Computed values

According to DFT-r2SCAN, Nb4LiAlC2 (P-6m2) has a density of electronic states g(E) within roughly 0.2 eV on either side of the Fermi level of 0.485 states/eV per atom.
At the DFT (LDA) level, LaYScAlO6 (R3) shows a calculated bandgap of 4.21 eV.
At the DFT-r2SCAN level, Na2LiSbSe4 (I-4) shows an E_form of -0.88 eV atom⁻¹.
At the r2SCAN+D3(BJ) level, C31H16Br2N9 (P-1) shows a unit-cell edge length a of 7.931 Å, a lattice parameter b of 12.90 Å, a c-axis length of 14.27 Å, a density of 1.622 g cm⁻³, a mean nearest-neighbor separation of 1.191 Å and a shortest bond length from H to its first coordination sphere of 1.077 Å. In experiments on it, a = 8.036, b = 13.04, c = 14.207 Å (single crystal, 293 K, single-crystal X-ray diffraction, on the paper's own axes).
According to DFT-PBEsol, La4RuZn3 (Pmm2) has a bulk modulus K of 52 GPa.
At the sX-LDA level, Sr2Bi2O7 (C2/m) shows a calculated direct band gap of 2.872 eV.
At the DFT-r2SCAN level, Pb5SnS3Te3 (P3m1) shows a harmonic average of the effective mass of holes over crystal directions of 0.174 m_e.
According to optPBE-vdW, Ti2MnAu9 (P4/mmm) has a total magnetic moment per atom of 0.65 Bohr magnetons per atom.
According to MACE-MPA-0 (machine-learned potential), MgZn4SSe4 (R3m) has a bulk modulus K of 56 GPa.
At the GW (G0W0 from PBE) level, 1T-HfS2 shows a calculated direct band gap of 2.922 eV.
At the DFT-HSE06 level, Rb2MnCl6 (Fm-3m) (spins up-up-down-down) shows a maximum spin magnetic moment on a single atom of 3.251 μB.
According to r2SCAN+rVV10, Ba3MnSb2O6 (P-3m1) has a density of electronic states g(E) within roughly 0.4 eV on either side of the Fermi level of 0.186 states/eV per atom, a spin polarization near the Fermi level of 22.14 % and a maximum spin magnetic moment on a single atom of 4.379 μB.
According to DFT-HSE06, Cd5BeS3Te3 (Cm) (biaxial ε_∥ = -2.4%, (001) plane) has a calculated direct band gap of 1.598 eV.
According to DFT-HSE06, YSc2SiC (P4/mmm) has an elastic stiffness c33 of 234.3 GPa, an elastic stiffness c44 of 67.94 GPa, a ν_H of 0.181, a longitudinal wave speed c_L in a polycrystal of 7.546 km/s, a transverse sound velocity v_t of the polycrystalline aggregate of 4.711 km/s and a Debye temperature Θ_D from the average sound velocity of 581.2 K.
At the vdW-DF-C09 level, LiLaTi2O6 (R3) (remark: doubtful: it includes the strain energy of another functional's geometry) shows an E_form of -3.37 eV atom⁻¹.
According to DFT-HSE06, SnHgSe2 (I-42d) has a calculated bandgap of 0.92 eV.
According to DFT-PBEsol, PbSi5CGe5 (P3m1) has a density of electronic states g(E) within roughly 0.4 eV on either side of the Fermi level of 0.205 states/eV per atom.
According to DFT-HSE06, Pd5GaP (P4/mmm) has a V/N of 14.7 Å³ per atom.
According to DFT-r2SCAN, In4AlN3As2 (Cm) (-2% uniaxial strain along [010]) has a V/N of 18.4 Å³ per atom.
According to DFT (LDA), Ni2CuZn (Fm-3m) has a V/N of 10.8 Å³ per atom.
According to optPBE-vdW, Pd2InPb3 (Fmm2) has a density of electronic states g(E) within roughly 0.2 eV on either side of the Fermi level of 0.438 states/eV per atom.
At the DFT-r2SCAN level, Y5Rh2O12 (C2/m) (at 4 GPa) shows a density of electronic states g(E) within roughly 0.4 eV on either side of the Fermi level of 0.213 states/eV per atom, a spin polarization near the Fermi level of -85.70 % and a maximum spin magnetic moment on a single atom of 0.765 μB.
According to HSE06+D3(BJ), EuOBr (P4/nmm) ([001] axis strained uniaxially by +0.8%) has a maximum spin magnetic moment on a single atom of 5.913 μB.
According to HSE12s, rock-salt HgSe (at 6 GPa) has a density of electronic states g(E) within roughly 0.2 eV on either side of the Fermi level of 0.362 states/eV per atom and an average band velocity magnitude at E_F of 7.056 10⁵ m/s.